MgPt2Ga (space group P4/mmm) by TM -> cell volume per atom 14.7 Å³/atom
Sc3IrPt2 (space group C2/m) by DFT-PBEsol -> cell volume per atom 17.0 Å³/atom
MgBeGe2P4 (space group I-4), under biaxial strain of +1% in the (110) plane by DFT (r2SCAN) -> cell volume per atom 20.0 Å³/atom
Li2TlAsS4 (space group I-42m) by DFT (LDA) -> cell volume per atom 20.6 Å³/atom
K2Li2ThO4 (space group C2/m) by DFT (r2SCAN) -> cell volume per atom 15.9 Å³/atom
ordered GaSe0.5S0.5 (space group P3m1), +0.5% uniaxial strain parallel to [1-100] by r2SCAN+D4 -> cell volume per atom 23.1 Å³/atom
tiemannite (mercury selenide) by DFT-PBEsol -> cell volume per atom 28.8 Å³/atom [experiment: volume 28.07 Å³/atom (diffraction)]
BaPb5Sr2Ta4O18 (space group P-6) by hybrid DFT (HSE06) -> cell volume per atom 16.1 Å³/atom
Au4Al2Sn3BiSb2 (space group I-42m) by DFT-PBEsol -> cell volume per atom 24.0 Å³/atom
ordered Sr0.5Ca0.5ScPO (space group Pm) by r2SCANh -> cell volume per atom 22.7 Å³/atom
Cd2Pt3Si (space group R-3m) by DFT (r2SCAN) -> cell volume per atom 16.6 Å³/atom
MnOsAl (space group P4/nmm), -2% uniaxial strain parallel to [100] by PET-OMat-S (machine-learned potential) -> cell volume per atom 12.8 Å³/atom